{"formula": "NaH6PO6", "sg": "P212121", "case": "at 7.5 GPa", "xc": "r2SCAN", "(V − V0)/V0 [%]": -17.67}
{"formula": "SrCu", "sg": "Pm-3m", "xc": "HSE06", "average DOS within approximately ±0.2 eV of the Fermi level [states/eV per atom]": 0.763, "mean Fermi velocity ⟨vF⟩ [10⁵ m/s]": 6.326, "Hill-averaged shear modulus GH [GPa]": 14.93, "VRH-averaged elastic modulus E [GPa]": 37.45, "E − E(P63/mmc) [meV per atom]": 150.2, "Voigt-Reuss-Hill Poisson ratio ν_VRH": 0.255}
{"formula": "SrAu2GeS2Se2", "sg": "P21212", "xc": "r2SCAN", "computed lowest direct bandgap [eV]": 1.535}
{"formula": "NiCuAl2", "sg": "Cmme", "case": "on the lattice of IrCuAl2", "xc": "HSE06", "average DOS within approximately ±0.2 eV of the Fermi level [states/eV per atom]": 0.285}
{"formula": "C10H10Br2CdN6O2", "sg": "P-1", "case": "on the lattice of C10H10Cl2CdN6O2", "xc": "HSE06+D3(BJ)", "computed lowest direct bandgap [eV]": 3.240}
{"formula": "NaBaHgBi", "sg": "F-43m", "case": "+1.5% biaxial strain in the (111) plane, other dimensions held", "xc": "MS2", "remark": "doubtful", "orientationally averaged effective hole mass (harmonic average) [m0]": 0.202}
{"formula": "Ti3Co5Al4", "sg": "Pmm2", "case": "+3% biaxial strain in the (010) plane", "xc": "PBEsol", "cell volume per atom [Å³ per atom]": 13.1}
{"formula": "PtGeTe", "sg": "Pca21", "xc": "MACE-MPA-0 (machine-learned potential)", "softest optical mode frequency at q = 0 (negative if unstable) [cm⁻¹]": 74.41}
{"formula": "CO2", "sg": "P42/mnm", "case": "at 2 GPa", "xc": "r2SCAN+D3(BJ)", "remark": "without LO-TO splitting", "ω_max(Γ) [cm⁻¹]": 2375, "measured": "CO2 (alpha-CO2 (cubic), Pa-3): highest zone-centre phonon 2344 cm⁻¹ (film, 65 K, infrared transmission spectroscopy)"}
{"formula": "rutile WO2", "sg": "P42/mnm", "case": "+1% biaxial strain in the (100) plane", "xc": "AM05", "average DOS within approximately ±0.2 eV of the Fermi level [states/eV per atom]": 0.309, "energy relative to the unstrained structure [meV per atom]": 2.376, "half-trace of the in-plane stress tensor (compression negative) [GPa]": 3.678}
{"formula": "Sr2Au2Bi", "sg": "Cmmm", "xc": "r2SCAN", "cell volume per atom [Å³ per atom]": 28.5}
{"formula": "Ca3Ag2Ga", "sg": "P4/mmm", "xc": "HSE06", "cell volume per atom [Å³ per atom]": 25.9}
{"formula": "C2H8ClN5O", "sg": "P-1", "case": "-4.5% uniaxial strain along [001]", "xc": "HSE06+D3(BJ)", "cell volume per atom [Å³ per atom]": 9.7, "measured": "unstrained C2H8ClN5O (P-1): volume 9.67 Å³/atom (120 K, diffraction)"}
{"formula": "SnMoS2Se2", "sg": "Pm", "case": "at 2 GPa", "xc": "r2SCAN+rVV10", "cell volume per atom [Å³ per atom]": 21.6}
{"formula": "ordered Ga0.5Al0.5As", "sg": "P3m1", "xc": "LDA", "average electron effective mass [m0]": 0.07}
{"formula": "C9H3BCl4F2N2", "sg": "P-1", "xc": "r2SCAN+D3(BJ)", "remark": "doubtful", "average electron effective mass [m0]": 3.09}